Calculated properties

SevenNet-l3i5+D3(BJ) (machine-learned potential) run on AlSiO3 (P-31m) finished: shear modulus (VRH average) = 69.96 GPa, VRH Young's modulus = 174.7 GPa, C11 = 337.1 GPa, C12 = 97.12 GPa, C13 = 43.96 GPa, C33 = 128.9 GPa
optB88-vdW run on trigonal Bi2ScHf3As2 (P3m1) finished: near-Fermi-level density of states (DOS, window half-width ≈ 0.2 eV) = 0.527 states/eV per atom
MS-PBEl run on cubic ScCa2AsO6 (Fm-3m) finished: harmonic mean of the directional hole effective masses = 1.213 m₀
TM run on orthorhombic InGa5P4Sb2 (Pmm2) finished: electron band mass = 0.09 m₀
rVV10 run on monoclinic Cl (chlorine) (C2/m) finished: V/N = 26.9 Å^3/atom; vs experimental value: Cl (Cmce): volume = 29.05 Å³/atom (diffraction)
PBEsol run on tetragonal PbIn2ZnAs4 (I-42m) (remark: without LO-TO splitting) finished: highest Γ-point phonon frequency = 226 cm^-1
r2SCAN-L run on monoclinic Y6As5S (C2/m) finished: near-Fermi-level density of states (DOS, window half-width ≈ 0.4 eV) = 0.173 states/eV per atom
r2SCAN+SOC run on trigonal Ga2Pd4Mg3 (P-3m1), +1.2% biaxial strain in the (0001) plane finished: V/N = 15.6 Å^3/atom
HSE06 run on rhombohedral SnTaSi4CGe5 (R3) (remark: doubtful: it includes the strain energy of another functional's geometry) finished: formation energy from the elements = 0.47 eV per atom
r2SCAN run on trigonal Zn7CdTe8 (P3m1) finished: computed bandgap = 1.49 eV
OFR2 run on tetragonal AlV2 (I4/mmm), on the lattice of Nb2Al finished: near-Fermi-level density of states (DOS, window half-width ≈ 0.2 eV) = 1.144 states/eV per atom, average Fermi velocity = 2.274 10⁵ m/s
r2SCAN+rVV10 run on orthorhombic Cd4SSe3 (Pmm2) finished: formation energy from the elements = -0.75 eV per atom
HSE06 run on TaWIrNi5 (Amm2) finished: V/N = 12.3 Å^3/atom
GLLB-SC run on monoclinic AlGa2InAs4 (Pm), +1.5% uniaxial strain along [100] finished: computed bandgap = 0.56 eV
WC run on NaCdPS4 (I-4) finished: harmonic mean of the directional hole effective masses = 1.635 m₀
GAM run on rhombohedral SbInF6 (R-3) (remark: doubtful: it relaxed to a cell whose proportions differ from the given one's by over 8%) finished: V/N = 18.0 Å^3/atom
HSE06 run on monoclinic Hf3RuCoSi4 (Cm) finished: near-Fermi-level density of states (DOS, window half-width ≈ 0.2 eV) = 0.409 states/eV per atom
r2SCAN run on trigonal Ga8Mn3Hf (P3m1), at 6 GPa finished: near-Fermi-level density of states (DOS, window half-width ≈ 0.4 eV) = 0.378 states/eV per atom, spin polarization around the Fermi energy = -6.61 %, maximum local spin moment = 3.827 μ_B
r2SCAN run on tetragonal Mo4WNb3 (P4/mmm) finished: computed bandgap = 0.00 eV
HSE06+D3(BJ) run on triclinic C18H12ClN3O3 (P-1), at 2 GPa (remark: doubtful: the cell isn't fully relaxed) finished: computed bandgap = 3.01 eV
HSE06 run on tetragonal GeSeS (P4/mbm) finished: lowest ω_opt(Γ) (< 0 if imaginary) = -108.4 cm^-1
rev-vdW-DF2 run on orthorhombic CO2 (carbon dioxide) (Pnma) finished: harmonic mean of the directional hole effective masses = 3.843 m₀
optPBE-vdW run on tetragonal CuPt6Zr (P4/mmm), at 16 GPa finished: near-Fermi-level density of states (DOS, window half-width ≈ 0.2 eV) = 0.804 states/eV per atom
LDA run on PdAu5Ag4 (Cmmm) (remark: doubtful: it includes the strain energy of another functional's geometry) finished: formation energy from the elements = -0.04 eV per atom
PBEsol run on tetragonal FeLuSi (P4/nmm) finished: C33 = 165.3 GPa, C44 = 53.53 GPa, ν (Hill average) = 0.262, speed of sound (longitudinal, polycrystalline) = 4.822 km s⁻¹, polycrystalline transverse sound velocity = 2.739 km s⁻¹, elastic Debye temperature θD = 358.6 K
HSE06 run on KNaPo (P4/nmm) finished: formation energy from the elements = -1.00 eV per atom
optPBE-vdW run on MnAu2 (C2/m), on the lattice of MnPd2 finished: computed bandgap = 0.00 eV
HSE06 run on Ta2O5 (Pmmn), +0.5% uniaxial strain along [100] finished: computed lowest direct bandgap = 4.095 eV; vs experimental value: unstrained Ta2O5 (Amm2): band gap = 4.0 eV (powder, diffuse reflectance)
vdW-DF-cx run on orthorhombic SnMgSTe (Amm2) finished: near-Fermi-level density of states (DOS, window half-width ≈ 0.2 eV) = 0.030 states/eV per atom
PET-OMat-S (machine-learned potential) run on BaGdGe2 (Cmcm) finished: bulk elastic modulus = 40 GPa
r2SCAN run on monoclinic CdSn2Te3 (C2/c), on the lattice of Sn2GeTe3 finished: nearest-neighbor distance averaged over all atoms = 3.082 angstrom, mean distance d_avg of the 6 nearest atoms from the Cd site = 3.079 angstrom
r2SCAN run on BaAl2ZrO6 (P21/c), -1.2% biaxial strain in the (001) plane finished: lattice parameter a = 5.452 angstrom, unit-cell edge length b = 5.136 angstrom, unit cell dimension c = 10.62 angstrom, volumetric mass density = 4.658 g/cc, nearest-neighbor distance averaged over all atoms = 1.865 angstrom, minimum distance from Zr to its nearest neighbors = 2.005 angstrom